DFT results

Task: estimate the r2SCAN result for Os2AgAu2Al3 (#99).
Answer: volume 15.1 Å³ per atom

Task: estimate the r2SCAN result for Li5BCH2 (#187).
Answer: volume 10.0 Å³ per atom

Q: What does r²SCAN+rVV10 give for cubic GaP?
A: The volume is 20.1 Å³ per atom.
When it is measured, the volume is 20.24 Å³/atom (diffraction).

Task: estimate the r²SCAN+rVV10 result for CrOBr2 (#71).
Answer: volume 20.1 Å³ per atom

Q: What does r²SCAN+rVV10 give for CsAlS2 (#15)?
A: The volume is 30.1 Å³ per atom.

Task: estimate the r²SCAN+rVV10 result for BiCl3 (#71).
Answer: volume 29.7 Å³ per atom
In experiments on BiCl3 (Pna21), the volume is 27.58 Å³/atom (diffraction).

Task: estimate the r2SCAN result for LaNiAsH2 (#187).
Answer: volume 13.3 Å³ per atom

Task: estimate the vdW-DF-cx result for ScSeI (#59).
Answer: volume 30.0 Å³ per atom

Q: What does PBEsol give for Sc2TiTc3 (P-3m1)?
A: The volume is 15.7 Å³ per atom.

Q: What does r²SCAN+D4 give for AgCN (#160)?
A: The volume is 17.1 Å³ per atom.

Q: What does r2SCAN give for CaSnN2 (#166)?
A: The volume is 13.1 Å³ per atom.

Q: What does r2SCAN give for alpha-BaZr(PO4)2 (C2/m)?
A: The volume is 15.0 Å³ per atom.

Q: What does r²SCAN+rVV10 give for NbOCl2 (#5)?
A: The volume is 20.1 Å³ per atom.

Q: What does r²SCAN+rVV10 give for ordered In0.5Ga0.5Se (#160)?
A: The volume is 26.8 Å³ per atom.

Q: What does r²SCAN+rVV10 give for MgMn2Bi2 (#164)?
A: The volume is 25.6 Å³ per atom.

Q: What does r2SCAN give for Y2SnSe (#166)?
A: The volume is 27.4 Å³ per atom.